DFT results

Calculations on MnGeO4 in P4_2/m with r²SCAN yield a calculated Eg of 1.86 eV.
Calculations on Mg3WN4 in Pmn2_1 with HSE yield a calculated Eg of 4.85 eV.
Calculations on Ba6Bi5AuCl30 in P-1 with HSEsol yield a calculated Eg of 2.07 eV.
With r²SCANh, we obtain for AgZn7Ta16O48 in C2/m a calculated Eg of 1.69 eV.
Calculations on Ca2MnPtSi2O10 in P2/c with HSE yield a calculated Eg of 1.39 eV.
Calculations on CrVN2 in P6_3/mmc with r²SCAN yield a calculated Eg of 0.00 eV.
Experiment gives In0.8Ga0.2As (alloy, zinc blende, F-43m) a band gap of 0.51 eV (film, 300 K, photoluminescence). Calculations on ordered In0.8Ga0.2As in C2 with HSE yield a calculated Eg of 0.46 eV.
With r²SCAN, we obtain for Ti2Nb3Ga3 in P63/mcm a calculated Eg of 0.00 eV.
Calculations on Bi7As9O24 in P1 with HSE yield a calculated Eg of 3.77 eV.
When Li2BaSnS4 (I-42m) is measured, the band gap is 3.07 eV (tetragonal). Calculations on Li2BaSnS4 in I-42m with HSE yield a calculated Eg of 3.58 eV.
With GGA-PBEsol, we obtain for Zr3V2Si3C in P6_3/mcm a calculated Eg of 0.00 eV.
Calculations on LiBC in P4/mbm with r²SCAN yield a calculated Eg of 0.00 eV.
Calculations on LiTmZrSe4 in P4122 with HSE (remark: 4f levels left out) yield a calculated Eg of 1.78 eV.
With HSE, we obtain for SrLaScHfO6 in Pc a calculated Eg of 5.83 eV.
With r²SCAN+D4, we obtain for W6PoSe5S6 in C2/m a calculated Eg of 0.43 eV.
With HSE, we obtain for Li3InTe3 in Cmc2_1 a calculated Eg of 2.32 eV.
With r²SCAN, we obtain for Pt4Zn11Al in P-42m a calculated Eg of 0.00 eV.
With HSE, we obtain for FeSc2S4 in Fd-3m a calculated Eg of 1.84 eV.
Calculations on BeWO4 in I-4 with HSE yield a calculated Eg of 6.50 eV.
Calculations on In5Nb12O32 in P2/m with r²SCAN yield a calculated Eg of 0.00 eV.
Calculations on CsBO2 in P41212 with HSE yield a calculated Eg of 5.22 eV.
Calculations on Li8Ga2As2S3 in P-3m1 with HSE yield a calculated Eg of 1.72 eV.
With DD-r²SCANH with spin-orbit coupling, we obtain for Mg3RuI8 in P63mc a calculated Eg of 3.47 eV.
With HSE, we obtain for La4Zn2NbVO12 in P-1 a calculated Eg of 2.82 eV.